Calculated properties

compound	space group	method	remark	mean atomic volume [Å³ per atom]	experiment
ordered Hf<sub>0.5</sub>Ti<sub>0.5</sub>O<sub>2</sub>	P2<sub>1</sub>2<sub>1</sub>2	PBEsol	-	11	-
ordered ScGa<sub>0.5</sub>Al<sub>0.5</sub>O<sub>3</sub>	R3	PBEsol	-	10	-
YFe2B2	I4/mmm	PBE	-	12	-
Cd<sub>2</sub>Mg<sub>2</sub>OS<sub>5</sub>Zn<sub>2</sub>	Cm	SevenNet-l3i5 (machine-learned potential)	-	21	-
CuCrS2	R3m	PET-OMat-S (machine-learned potential)	-	16	volume = 16.20 Å³/atom (4 K, diffraction)
Br<sub>2</sub>Ni	R-3m	rVV10	-	24	volume = 24.21 Å³/atom (diffraction)
ordered BiTe<sub>0.5</sub>Se<sub>0.5</sub>	R-3m	PET-OMat-S (machine-learned potential)	-	30	-
VMn₇CN	P4/mmm	LDA	doubtful	10	-
ordered Cs<sub>0.25</sub>Rb<sub>0.75</sub>I<sub>0.5</sub>Br<sub>0.5</sub>	I4/mmm	PET-OMat-S+D3(BJ) (machine-learned potential)	-	48	-
ordered Cd<sub>0.5</sub>Zn<sub>0.5</sub>Te	R3m	LDA	-	30	-
Ge<sub>2</sub>LaTi	Cmcm	PET-OMat-S (machine-learned potential)	-	22	-
InSe	R3m	PET-MAD-S 1.6+D3(BJ) (machine-learned potential)	-	29	-
Bi<sub>3</sub>SbTe<sub>6</sub>	Pm	r²SCAN+D3(BJ)	-	34	-
HfN<sub>3</sub>Zr<sub>2</sub>	Pmmn	MACE-MPA-0 (machine-learned potential)	-	12	-
La2CdSnO6	P21/c	MACE-MPA-0+D3(BJ) (machine-learned potential)	-	14	-
ordered Mg<sub>0.5</sub>Cd<sub>0.5</sub>GeO<sub>3</sub>	R3	PBEsol	-	11	-